## αII-vanadium oxyphosphate
r²SCAN results
calculated E$_g$ (direct): 2.36 eV

## RbNbS$_3$ (Cmc2$_1$, No. 36)
HSE06 results
calculated E$_g$ (direct): 0.91 eV

## KMoO$_3$F (P2$_1$/m, No. 11)
HSE06 results
calculated E$_g$ (direct): 4.93 eV
crystallographic density D$_x$: 3.44 g/cm3
energy relative to competing phases: 4 meV per atom

## AlO(OH) (Pmn21)
HSE06 results
calculated E$_g$ (direct): 7.90 eV

## Rb$_2$ZrSF$_4$ (Immm, No. 71)
HSE06 results
calculated E$_g$ (direct): 4.40 eV

## CaGa$_2$P$_2$ (P6$_3$/mmc, No. 194)
HSE06 results
calculated E$_g$ (direct): 1.58 eV

## CsSbS$_2$ (C2/c, No. 15)
HSE06 results
calculated E$_g$ (direct): 2.55 eV

## CaHgO$_2$ (R$\bar{3}$m, No. 166)
HSE06 results
calculated E$_g$ (direct): 4.21 eV

## Na$_4$HgP$_2$ (R$\bar{3}$m, No. 166)
HSE06 results
calculated E$_g$ (direct): 1.82 eV

## beta-gallium(II) telluride
HSE06+D3 results
calculated E$_g$ (direct): 1.46 eV
crystallographic density D$_x$: 5.68 g/cm3
experiment: GaTe (P63/mmc): smallest direct gap = 1.45 eV (film, optical transmission); GaTe (monoclinic, C2/m): density = 5.44 g/cm³

## potassium hydrogen sulfide (R3m, No. 160)
HSE06 results
calculated E$_g$ (direct): 4.50 eV

## boron nitride (Amm2, No. 38)
HSE06 results
calculated E$_g$ (direct): 1.90 eV
experiment: BN (hexagonal (layered), P63/mmc): smallest direct gap = 6.42 eV (film, 300 K, photocurrent excitation spectroscopy)

## CuAuThTe$_3$ (Cmcm, No. 63)
HSE06 results
calculated E$_g$ (direct): 0.77 eV

## KNaSb$_2$S$_4$ (P$\bar{1}$, No. 2)
r2SCAN+rVV10 results
calculated E$_g$ (direct): 1.49 eV

## MoAsTe (P63/mmc)
HSE06 results
calculated E$_g$ (direct): 1.11 eV

## CsBH4 (P42/nmc)
HSE06 results
calculated E$_g$ (direct): 6.90 eV

## Na5Li4Ta3S12 (P2/c)
r²SCAN results
calculated E$_g$ (direct): 2.05 eV

## SiClF$_2$ (P2$_1$/c, No. 14)
HSE06 results
calculated E$_g$ (direct): 2.92 eV

## K$_2$NaInP$_2$ (Ibam, No. 72)
HSE06 results
calculated E$_g$ (direct): 1.89 eV

## BaBeSiO$_4$ (Cm, No. 8)
HSE06 results
calculated E$_g$ (direct): 6.38 eV

## NaZn$_2$ReN$_4$ (P$\bar{1}$, No. 2)
HSE06 results
calculated E$_g$ (direct): 3.13 eV

## LiSnP (R$\bar{3}$m, No. 166)
HSE06 results
calculated E$_g$ (direct): 1.94 eV

## bismuth(III) phosphate (I4$_1$/amd, No. 141)
r2SCAN+rVV10 results
calculated E$_g$ (direct): 5.25 eV

## Pb3GeO5 (P21)
HSE06 results
calculated E$_g$ (direct): 3.40 eV